- Ag₂PbWO₆ (R3): r2SCAN heat of formation -1.2 eV atom⁻¹
- Zr₂OsTe₂ (P-3m1): r²SCAN+rVV10 heat of formation -0.4 eV atom⁻¹
- thorium nitride bromide (P4/nmm): r²SCAN+D4 heat of formation -2.3 eV atom⁻¹
- YGaF₆ (Fm-3m): r2SCAN heat of formation -3.7 eV atom⁻¹
- LiCaF₃ (Pnma), NM calculation: PBE heat of formation -3.5 eV atom⁻¹
- Na3N (Pm-3m): r2SCAN heat of formation 0.2 eV atom⁻¹
- RuAl₆ (Cmcm): PBE heat of formation -0.3 eV atom⁻¹
- tungsten trichloride (Pm-3m): r²SCAN+U+rVV10 heat of formation -0.8 eV atom⁻¹
- In2HfI6 (P21/c): LDA heat of formation -0.7 eV atom⁻¹
- cobalt disilicide (Pnma): r2SCAN heat of formation -0.1 eV atom⁻¹ [experiment: CoSi2 (Fm-3m): formation enthalpy -102.9 kJ/mol]
- Na₂MnN₂ (Ibam): r2SCAN heat of formation -0.4 eV atom⁻¹
- Ba₅CdGe₃ (P6₃/mcm): r2SCAN heat of formation -0.5 eV atom⁻¹
- La₃Lu₄Th₄ (I4/mmm): r2SCAN heat of formation 0.0 eV atom⁻¹
- Ca₅Sb₂Te₃Cl₁₀ (P-3m1): r²SCAN+rVV10 heat of formation -2.1 eV atom⁻¹
- MgCdSiS₄ (I-4): HSEsol heat of formation -1.0 eV atom⁻¹
- ThVO₄ (P4/nmm): r²SCAN+U heat of formation -3.2 eV atom⁻¹
- FeCrO₃ (R-3): PBE+U heat of formation -2.0 eV atom⁻¹
- Y2CdO2Br4 (P21/m): r2SCAN heat of formation -2.5 eV atom⁻¹
- RhRuBr₆ (P-31m): r²SCAN+rVV10 heat of formation -0.4 eV atom⁻¹
- K₄CuFeS₄ (I222): r2SCAN heat of formation -1.1 eV atom⁻¹
- Be₂H₂S₃O₁₂ (C2): PBE heat of formation -1.5 eV atom⁻¹
- dipotassium trisulfide (Cmc2₁): HSEsol heat of formation -0.9 eV atom⁻¹ [experiment: formation enthalpy -467 kJ/mol (at 298 K, from a table of recommended values)]
- CeNi₄B (P6/mmm), NM calculation: r2SCAN heat of formation -0.4 eV atom⁻¹
- HgTi2N2Cl4 (P21/c): r²SCAN+rVV10 heat of formation -1.5 eV atom⁻¹
- TlCdZrF₇ (Cmcm): r²SCAN0 heat of formation -3.3 eV atom⁻¹
- BaZnS₂ (C2/c): r2SCAN heat of formation -1.6 eV atom⁻¹
- dipotassium hexaiodorhenate (P2₁/c): PBE heat of formation -0.6 eV atom⁻¹
- Na4LiAu3O4 (Fmm2): r2SCAN heat of formation -1.1 eV atom⁻¹
- Na₄Li₆Cr₅F₂₄ (P-4): r²SCAN+U heat of formation -3.1 eV atom⁻¹
- Si₂B₂O₇ (Cm): HSE06 heat of formation -2.7 eV atom⁻¹
- KLiSc2Se4 (R-3m): r²SCAN+rVV10 heat of formation -1.9 eV atom⁻¹
- CoMnO(AsO₄) (C2/c): r²SCAN+U heat of formation -1.6 eV atom⁻¹